Simulation summary

| compound | space group | method | remark | result | experiment |
|---|---|---|---|---|---|
| tetragonal Zr9S2 | I41/amd | DFT (r2SCAN) | metallic, and in good metals electrons carry most of the heat | B/G 2.06; longitudinal speed of sound 5.38 km s⁻¹; transverse wave speed c_T 2.92 km s⁻¹; average elastic wave velocity v_m 3.26 km s⁻¹; Debye temperature T_D 351 K; κ_L,min 0.82 W m-1 K-1 | - |
| orthorhombic Mo2O4(P2O7) | Pnma | DFT (r2SCAN) | - | ΔH_f -2.17 eV per atom | - |
| gamma-In2Se3 | - | r2SCAN+rVV10 | - | cell volume per atom 28.9 Å³ per atom | volume = 28.22 Å³/atom (diffraction) |
| monoclinic C4H14Cl4CuN2 | P21/c | r2SCAN+rVV10 | - | fully spin-polarised energy range at the top of the valence band 0.53 eV; spin splitting between the conduction band edges 3.76 eV | - |
| monoclinic Ca2Rh | C2/m | DFT (r2SCAN) | - | (ρλ)_max (worst transport axis) 37.1 ×10⁻¹⁶ Ω m² | - |
| orthorhombic Cr4Rh3Pt | Pmma | DFT (r2SCAN) | - | g(E_F) 0.87 per eV per atom | - |
| tetragonal WRu2P | P4/mmm | DFT (r2SCAN) | - | average atomic basin volume of tungsten from Bader analysis 14.7 Å^3; average atomic basin volume of ruthenium from Bader analysis 13.9 Å^3; average atomic basin volume of phosphorus from Bader analysis 11.0 Å^3 | - |
| triclinic K2AgSnCl8 | P-1 | r2SCAN+rVV10 shifted to the HSE06 gap | - | calculated onset energy in excess of the band gap E_g 0.05 eV; threshold energy for direct absorption of 10 per micrometer 1.69 eV; direct-transition absorption coefficient α(589 nm) 2.1 per μm; theoretical maximum power conversion efficiency of a 0.5 μm thick solar cell from direct absorption 21.6 % | - |
| monoclinic Na2CdUCl8 | P2/m | r2SCAN+U | - | convex hull distance ΔE_hull 29 meV per atom; theoretical density 3.41 g/cm³ | - |
| hexagonal Ti5Ga3O | P63/mcm | DFT (r2SCAN) | - | average Bader charge of Ti 1.23 e; average Bader charge of Ga -1.58 e; average Bader charge of O -1.43 e | - |
| monoclinic NaBa2Cu3S5 | C2/m | DFT (r2SCAN) | - | 11 component of the elastic stiffness tensor in Voigt notation 81.5 GPa; 12 component of the elastic stiffness tensor in Voigt notation 44.1 GPa; 13 component of the elastic stiffness tensor in Voigt notation 36.8 GPa; 22 component of the elastic stiffness tensor in Voigt notation 71.8 GPa; 23 component of the elastic stiffness tensor in Voigt notation 39.6 GPa; 33 component of the elastic stiffness tensor in Voigt notation 84.9 GPa | - |
| triclinic C15H15Br2Cu2N3O3 | P-1 | r2SCAN+rVV10 | - | shear modulus G 8.0 GPa; Young modulus 20.6 GPa; Poisson ratio 0.29; theoretical density 2.33 g/cm³; B 14.8 GPa; elastic anisotropy index Aᵁ 3.0 | - |
| CaIn7 | Fm-3m | DFT (r2SCAN) | - | ε_2 at 3 eV excluding the intraband (Drude) term 4.7; ε_2 at 5 eV excluding the intraband (Drude) term 2.4 | - |
| tetragonal LiZnPS4 | I-4 | DFT (r2SCAN) | - | bulk elastic modulus 34 GPa | - |
| trigonal KTlUI6 | P-31c | r2SCAN+U | - | μ_0M_s 0.052 T | - |
| RbMn2PuBr8 | P-3 | r2SCAN+U | - | shortest Mn–Br distance 2.43 Å; shortest Pu–Br distance 2.89 Å; shortest Rb–Br distance 4.00 Å | - |
| orthorhombic Y2O2S | Immm | DFT (r2SCAN) | - | density of states effective mass for electrons 0.88 m_e; effective density of states at the conduction band edge at 300 K 2.1e+19 per cm³; energy of the next conduction band above the lowest one 0.70 eV; m_h* 1.8 m_e; m_dh* 4.5 m_e; N_V (300 K) 2.4e+20 per cm³ | - |
| triclinic Ni2P2Se3S3 | P1 | r2SCAN+rVV10 | - | largest sphere-integrated spin magnetic moment 1.35 μ_B | - |
| cubic CaPd2Bi | Fm-3m | DFT (r2SCAN) | - | unscreened intraband plasma energy 5.13 eV; lowest plasmon frequency 12.13 eV; solar absorptivity of the opaque material 45 %; visible light transmission (VLT) through a 10 nm film 21 %; mean ε2 over 800–2500 nm (interband only, no Drude term) 12 | - |
| LiLaTe2 | Pmmn | r2SCAN+rVV10 | - | shortest Li–Te distance 2.75 Å; shortest La–Te distance 3.24 Å | - |
| monoclinic Pd4AgBi | C2/m | DFT (r2SCAN) | - | occupation n_6p per Bi atom 3.0; DOS-weighted average of E − E_F over occupied Bi 6p states -4.39 eV | - |
| tetragonal Mg2Co2Ga | P4/mbm | DFT (r2SCAN) | - | average Bader charge of Mg 1.54 e; average Bader charge of Co -1.26 e; average Bader charge of Ga -0.56 e | - |
| VSeCl | C2/m | r2SCAN+rVV10 | - | effective mass of electrons in the layer plane 2.8 m_e; density of states effective mass for electrons 3.4 m_e; effective density of states at the conduction band edge at 300 K 1.6e+20 per cm³; splitting between the lowest CB and the next like-spin CB 0.06 eV; energy of the opposite-spin conduction band minimum above the CBM 0.55 eV; m_h* 4.0 m_e | - |
| Pt3Ga4 | C2/m | DFT (r2SCAN) | - | 46 component of the elastic stiffness tensor in Voigt notation 0.2 GPa | - |